First-principles data

According to r²SCAN, Rb$_2$I$_2$BrCl (space group P-1) (superlattice with 2/2 periodicity) has a total (electronic + ionic) dielectric constant of 7.8. At the PET-OMAD-S (machine-learned potential) level, ScLi$_2$Sb (space group P4/mmm) shows a volume of 19.6 Å3/atom. According to M11, HgPbSe2 (space group P-4m2) (+2% biaxial strain in the (110) plane) has a computed minimum vertical band gap of 5.090 eV. At the PBEsol level, w-boron nitride (space group P6$_3$mc) ((11-20)-plane biaxial strain: +0.5%) (remark: without LO-TO splitting) shows a highest-frequency Γ mode without LO–TO splitting of 1110 cm^-1. When unstrained BN (hexagonal, AA' stacking, P63/mmc) is measured, the highest zone-centre phonon is 1366 cm⁻¹ (Raman spectroscopy). According to PBEsol, ZnSc2ZrN4 (space group I-4) has a min. optical phonon freq. at Γ (imag. as negative) of 160.5 cm^-1, a mean high-frequency relative permittivity of 7.199, a long-wavelength refractive index n$_∞$ averaged over polarisation directions of 2.683 and a n$_e$ − n$_o$ of -0.033. According to LDA, Sc$_3$Zn$_2$Ga (space group P-3m1) ((0001)-plane biaxial strain: -1.6%) has a density of states N(E) averaged over approximately E$_F$ ± 0.2 eV of 0.814 states/eV per atom. At the optPBE-vdW level, HfScAu8Zn2 (space group P-1) shows a density of states N(E) averaged over approximately E$_F$ ± 0.4 eV of 0.360 states/eV per atom. According to HSE06, VCuSe2 (space group P63mc) has an enthalpy of formation of -0.58 eV atom⁻¹. According to PBEsol, AgTlSiSe4 (space group I-4) has a bulk modulus B$_0$ of 33 GPa. According to BLYP, Ti$_3$Co$_2$In$_3$ (space group P-62m) (with the lattice vectors of Zr$_3$Co$_2$In$_3$) has a density of states N(E) averaged over approximately E$_F$ ± 0.2 eV of 0.711 states/eV per atom. At the PBEsol level, ScGaAlN3 (space group I4mm) (+1.6% uniaxial strain along [001], other dimensions held) shows a strain energy per atom of 2.487 meV per atom and a uniaxial stress σ (positive in tension) of 5.395 GPa. At the PET-MAD-S 1.6+D3(BJ) (machine-learned potential) level, LiYS2 (space group I41/amd) shows a volume of 20.2 Å3/atom. According to Stillinger-Weber (force field), Cd5SSeTe3 (space group R3m, rhombohedral) (under uniaxial strain of +0.8% in the [0001] direction) (remark: without LO-TO splitting) has a highest-frequency Γ mode without LO–TO splitting of 337 cm^-1. At the r²SCAN level, MgAg4Sn (space group F-43m) (on the lattice of MgCu4Sn) shows a min. optical phonon freq. at Γ (imag. as negative) of -105.5 cm^-1. According to PET-OMAD-S (machine-learned potential), niobium digermanide (space group Fddd) has a volume of 15.9 Å3/atom. At the r²SCAN level, AlB2-type NbB2 (space group P6/mmm) shows an enthalpy of formation of -0.76 eV atom⁻¹. As measured, NbB2 (P6/mmm) has a formation enthalpy of -251.2 kJ/mol, or -0.8678 eV/atom (298 K). At the LDA level, CdHfZn$_4$ (space group P6/mmm) shows an enthalpy of formation of -0.17 eV atom⁻¹. According to HSE06, Al$_3$InAsSb$_3$ (space group Cm) has a volume of 28.9 Å3/atom. At the r²SCANh level, Ba$_4$Zr$_3$PbO$_{12}$ (space group Im-3m) shows a computed minimum vertical band gap of 3.828 eV. At the LDA level, Nb$_3$In (space group Pm-3n) ((110)-plane biaxial strain: -1%) shows a density of states N(E) averaged over approximately E$_F$ ± 0.2 eV of 1.437 states/eV per atom and an average in-plane stress (tensile positive) of -0.872 GPa. According to LDA+SOC, GaAl$_3$N$_3$As (space group P3m1) has a density of states N(E) averaged over approximately E$_F$ ± 0.2 eV of 0.129 states/eV per atom. According to WC, W3Fe5 (space group P4/mmm) (at 1.5 GPa) has a total magnetic moment per atom of 1.15 μ_B/atom. According to PBEsol, InGaBP$_3$ (space group P3m1) has a θ$_D$ from the mean sound velocity of 409.4 K. According to r²SCAN, TaMn$_4$Rh (space group F-43m) has a density ρ of 11.46 g/cm3, an average distance from each atom to its closest neighbor of 2.455 Å, a lattice constant a of 6.634 Å and a mean Rh-site bond distance (CN = 16) of 2.778 Å.